InGa₂PAs₂ [P3m1] was studied in SevenNet-l3i5 (machine-learned potential), where its K0 equals 57 GPa.

Si₃Ge₅ [Cm] (under biaxial strain of +1.5% in the (001) plane) was studied in GFN1-xTB (tight binding), where its cell volume per atom equals 24 Å³ per atom.

GeFe₂O₄ [I4̄2m] was studied in PBE (remark: not the ground state), where its cell volume per atom equals 13 Å³ per atom. Measurements on GeFe2O4 (Fd-3m) find a volume of 10.63 Å³/atom (diffraction).

Within PBE, RhCo [R3̄m] is found to have a density of states within about 0.2 eV of the Fermi energy of 1.487 states/eV per atom, a ⟨vF⟩ of 3.608 10⁵ m/s, a spin polarization P close to the Fermi level of -21.33 % and a largest on-site spin moment of 1.814 μ_B.